First-principles data

[GGA-PBEsol] SrLaPd2As2 in No. 44: cell volume per atom = 22.2 Å3/atom
[r²SCAN] CsAgF4 in P4/mmm: cell volume per atom = 18.6 Å3/atom
[r²SCAN] Zr3Co4Si4 in No. 71, -1.6% (001) biaxial strain: cell volume per atom = 13.6 Å3/atom
[EAM (force field)] TiTaCo in No. 69, +1.5% (010) biaxial strain: cell volume per atom = 15.8 Å3/atom
[OFR2] L12 PuPd3 in No. 221 (remark: not the ground state; doubtful: the cell isn't fully relaxed): cell volume per atom = 16.8 Å3/atom; vs observed: volume = 17.29 Å³/atom (diffraction)
[rVV10] C8H10N2 in P21/c, at 8 GPa: cell volume per atom = 6.8 Å3/atom; vs observed: C8H10N2 (P21/c) at ambient pressure: volume = 9.35 Å³/atom (295 K, diffraction)
[SevenNet-0 (machine-learned potential)] Ba2Cu2PBiO in No. 8: cell volume per atom = 25.5 Å3/atom
[GGA-PBEsol] Mg2NF in No. 227: cell volume per atom = 11.0 Å3/atom; vs observed: Mg2NF (I41/amd): volume = 11.00 Å³/atom (diffraction)
[r²SCAN-L] NbSiC2 in No. 160: cell volume per atom = 12.3 Å3/atom
[PET-OMAD-S (machine-learned potential)] MgY2Ag in P4mm (remark: doubtful: it relaxed to a cell whose proportions differ from the given one's by over 8%): cell volume per atom = 24.6 Å3/atom
[r²SCAN] Y2Co2CSn2 in No. 12: cell volume per atom = 18.6 Å3/atom
[EAM (force field)] Au2Ag3 in No. 139: cell volume per atom = 16.8 Å3/atom
[HSE] Pt2ZnGe2 in No. 164, under 8 GPa pressure: cell volume per atom = 16.0 Å3/atom
[r²SCAN] CsRb3Cu2Sn2 in Pm, -0.5% biaxial strain in the (010) plane: cell volume per atom = 39.4 Å3/atom
[GGA-PBEsol] Ca4Cu2S5O in No. 12: cell volume per atom = 18.8 Å3/atom
[GGA-PBEsol] FrCsAu6Se4 in No. 12: cell volume per atom = 30.0 Å3/atom
[r²SCAN] Ta2Co3NiSi6 in No. 160, under 3 GPa pressure: cell volume per atom = 13.6 Å3/atom
[rev-vdW-DF2] β-InSe, under 1 GPa pressure: cell volume per atom = 29.0 Å3/atom
[PET-OMat-S (machine-learned potential)] PtCu2Al4 in No. 12: cell volume per atom = 14.4 Å3/atom
[rVV10] CTe2 in No. 60, under 2 GPa pressure: cell volume per atom = 28.5 Å3/atom
[HSE] GaSe2 in No. 1, +0.8% strain applied along the [100] axis: cell volume per atom = 26.9 Å3/atom
[PET-OMat-S (machine-learned potential)] Nb2Mn3Pd in No. 194: cell volume per atom = 13.9 Å3/atom
[SevenNet-0+D3(BJ) (machine-learned potential)] ZnIn2Se4 in No. 160, +1% (0001) biaxial strain: cell volume per atom = 26.7 Å3/atom; vs observed: unstrained ZnIn2Se4 (I-4): volume = 26.60 Å³/atom (diffraction)
[CHGNet 0.3.0 (machine-learned potential)] LiNiO2 in No. 15: cell volume per atom = 9.2 Å3/atom